First-principles data

LiHS [Pmc21], Mn substituting for Li, 25% Mn by PBEsol → a 6.043 Å, b-axis lattice constant 3.754 Å, lattice constant c 7.607 Å, average nearest-neighbor distance at the 4-coordinate dopant site 2.381 Å, atomic volume change ΔΩ/Ω_0 -5.652 %
Ga2TeSe [R3m], Cl substitutional on Se (Cl_Se), 25% Cl-doped, at a (0001) biaxial strain of -1% (ordered structure's axes) by PBE+D3(BJ) → a 3.899 Å, lattice constant c 24.40 Å, average nearest-neighbor distance at the 3-coordinate dopant site 2.603 Å, atomic volume change ΔΩ/Ω_0 -0.322 %
NbWSe4 [P-6m2], Cr substitutional on Nb (Cr_Nb), 1-in-4 replacement by rVV10 → a 3.407 Å, lattice constant c 13.06 Å, average nearest-neighbor distance at the 6-coordinate dopant site 2.544 Å, atomic volume change ΔΩ/Ω_0 -1.145 %
SrPbTe2 [R-3m] by PBE → a 4.707 Å, lattice constant c 23.12 Å, volumetric mass density 6.178 g/cm³, mean NN distance 3.321 Å, smallest interatomic separation 3.310 Å
MgZn2O3 [P3m1] by PBEsol → a 3.256 Å, lattice constant c 15.49 Å
Y2C2IBr, sheet by LDA → a 3.744 Å, b-axis lattice constant 6.930 Å, thickness d from the bottommost to the topmost atom 6.732 Å
Hf2Zr3NbN6 [P2/m], C substituting for N (next to 1 Hf, 1 Nb and 4 Zr), 1 in 12 by PBEsol → a 5.539 Å, b-axis lattice constant 3.197 Å, lattice constant c 7.797 Å, average nearest-neighbor distance at the 6-coordinate dopant site 2.239 Å, atomic volume change ΔΩ/Ω_0 0.640 %
TiSSe [P3m1], Bi substitutional on Se (Bi_Se) (site 3 of 3), 1-in-12 replacement by PBE+D3(BJ) → a 3.411 Å, lattice constant c 17.43 Å, average nearest-neighbor distance at the 3-coordinate dopant site 2.968 Å, atomic volume change ΔΩ/Ω_0 1.141 %
In2Sb2SeTe5 [Cm], Bi substitutional on Te (Bi_Te) (site 4 of 5), doped with 10% bismuth by PBE+D3(BJ) → a 19.13 Å, b-axis lattice constant 4.263 Å, lattice constant c 7.401 Å, average nearest-neighbor distance at the 3-coordinate dopant site 3.034 Å, atomic volume change ΔΩ/Ω_0 -0.161 %
ZrTa5C6 [P-3m1], Se substitutional on C (Se_C) (site 1 of 3), 1-in-24 replacement by PBEsol → a 3.188 Å, lattice constant c 15.67 Å, average nearest-neighbor distance at the 6-coordinate dopant site 2.500 Å, atomic volume change ΔΩ/Ω_0 2.433 %
ScAl3N4 [Pm-3m], O substituting for N (next to 6 Al), 25% O by PBE → a 4.282 Å, average nearest-neighbor distance at the 6-coordinate dopant site 2.141 Å, atomic volume change ΔΩ/Ω_0 4.537 %
w-boron nitride [P63mc] by LDA → a 2.527 Å, lattice constant c 4.181 Å, volumetric mass density 3.565 g/cm³, mean NN distance 1.551 Å, smallest interatomic separation 1.551 Å; vs experiment: a = 2.55, c = 4.215 Å (wurtzite (B4), X-ray powder diffraction), density = 3.48 g/cm³ (wurtzite, 300 K)
Ni6GaSi [P4/mmm], Pt substituting for Ni (next to 8 Ni and 4 Si), 8.33% Pt by PBEsol → a 3.534 Å, lattice constant c 7.076 Å, average nearest-neighbor distance at the 12-coordinate dopant site 2.514 Å, atomic volume change ΔΩ/Ω_0 3.538 %
monoclinic HfO2 [P21/c], Cu substituting for Hf, 1 in 8 by PBEsol → a 5.089 Å, b-axis lattice constant 5.121 Å, lattice constant c 5.277 Å, average nearest-neighbor distance at the 7-coordinate dopant site 2.132 Å, atomic volume change ΔΩ/Ω_0 -0.933 %
Ga2SeS [P3m1], Br substitutional on Se (Br_Se) (site 1 of 2), 1-in-8 replacement by PBE+D3(BJ) → a 3.709 Å, lattice constant c 15.60 Å, average nearest-neighbor distance at the 3-coordinate dopant site 2.680 Å, atomic volume change ΔΩ/Ω_0 0.670 %
LiCaCu4 [Cmmm], Zr substitutional on Ca (Zr_Ca), biaxial ε_∥ = +0.5% in (100) ∥ {11-20}_hex of the parent lattice, 25% Zr-doped by PBE (remark: doubtful) → a 4.958 Å
HfGa2-type TiAl2, Hf substitutional on Ti (Hf_Ti), 1-in-8 replacement by PBEsol → a 3.955 Å, lattice constant c 24.23 Å, average nearest-neighbor distance at the 12-coordinate dopant site 2.850 Å, atomic volume change ΔΩ/Ω_0 1.490 %
triclinic KIO3 [P1], Si substituting for I (site 4 of 4), 25% Si by PBE → a 7.715 Å, b-axis lattice constant 7.699 Å, lattice constant c 7.708 Å, atomic volume change ΔΩ/Ω_0 1.365 %
K, (001) film, about 8 Å thick by PBEsol → a 5.172 Å, mean NN distance 4.531 Å, thickness d from the bottommost to the topmost atom 5.350 Å
Fe3C2 [I4/mmm] by PBE → a 2.814 Å, lattice constant c 11.58 Å, volumetric mass density 6.940 g/cm³, mean NN distance 1.886 Å, smallest interatomic separation 1.861 Å
orthorhombic magnesium germanium nitride [Pna21] by PBEsol → a 5.502 Å, b-axis lattice constant 6.625 Å, lattice constant c 5.177 Å; vs experiment: a = 5.502, b = 6.625, c = 5.184 Å (293 K, powder XRD, on the paper's own axes)
SnGe9 [R3m] by PBEsol → a 4.081 Å, lattice constant c 49.94 Å
InGaPAs [Pmn21] by PBEsol → a 4.045 Å, b-axis lattice constant 7.104 Å, lattice constant c 6.640 Å, volumetric mass density 5.055 g/cm³, mean NN distance 2.447 Å, mean interatomic distance between gallium and its 4 nearest neighbouring atoms 2.420 Å
MoP2 (molybdenum diphosphide) [Cmc21], Si substitutional on P (Si_P) (4-fold site), 1-in-24 replacement by PBE → a 3.161 Å, b-axis lattice constant 11.24 Å, lattice constant c 5.009 Å, average distance from the dopant site to its nearest neighbor 2.236 Å, atomic volume change ΔΩ/Ω_0 0.226 %
W2S3Se [P3m1], Sb substitutional on Se (Sb_Se) (site 1 of 2), 1-in-6 replacement by r2SCAN+D3(BJ) → a 3.199 Å, lattice constant c 25.34 Å, average nearest-neighbor distance at the 3-coordinate dopant site 2.786 Å, atomic volume change ΔΩ/Ω_0 0.799 %
Bi2Sb2SeTe5 [P-1] by PBE+D3(BJ) → a 4.292 Å, b-axis lattice constant 7.420 Å, lattice constant c 10.31 Å
W3Mo [Cmmm], Zr substitutional on W (Zr_W) (site 4 of 4), doped with 8.33% zirconium by PBEsol → a 3.162 Å, b-axis lattice constant 4.488 Å, lattice constant c 17.90 Å, average nearest-neighbor distance at the 8-coordinate dopant site 2.784 Å, atomic volume change ΔΩ/Ω_0 1.576 %
Ge3Si3N8 [P31c], Sn substitutional on Si (Sn_Si), 1-in-6 replacement by PBE → a 8.147 Å, lattice constant c 5.909 Å, average nearest-neighbor distance at the 4-coordinate dopant site 2.004 Å, atomic volume change ΔΩ/Ω_0 4.395 %
TiTaAl4 [Amm2] by PBEsol → a 3.968 Å, b-axis lattice constant 3.896 Å, lattice constant c 12.16 Å
Cu4NH [P-42m], ε_biaxial = +1.2%, strain plane (001) by PBEsol → a 4.040 Å, lattice constant c 3.910 Å
chalcopyrite CuAlS2 [I-42d], Ga substituting for Al, 1 in 8 by PBE → a 5.356 Å, lattice constant c 10.58 Å, average nearest-neighbor distance at the 4-coordinate dopant site 2.330 Å, atomic volume change ΔΩ/Ω_0 0.363 %
Sc2Al [P63/mmc], Si substitutional on Al (Si_Al), 1-in-12 replacement by r2SCAN → a 4.878 Å, lattice constant c 6.146 Å, average nearest-neighbor distance at the 11-coordinate dopant site 3.049 Å, atomic volume change ΔΩ/Ω_0 -0.889 %